Calculations on ScZnAl (No. 63) with r²SCAN yield a formation energy of -0.47 eV/atom.

With PBE+U, we obtain for CdMnV2O6 (No. 51) a formation energy of -2.21 eV/atom.

In experiments on Cd2V2O7 (P-1), the volume is 12.79 Å³/atom (296 K, diffraction). Calculations on Cd2V2O7 (No. 12) with r2SCAN+U yield a volume of 14.1 Å³ per atom.

With GGA-PBE, we obtain for CsIrSe2 (R3m) a formation energy of -0.57 eV/atom.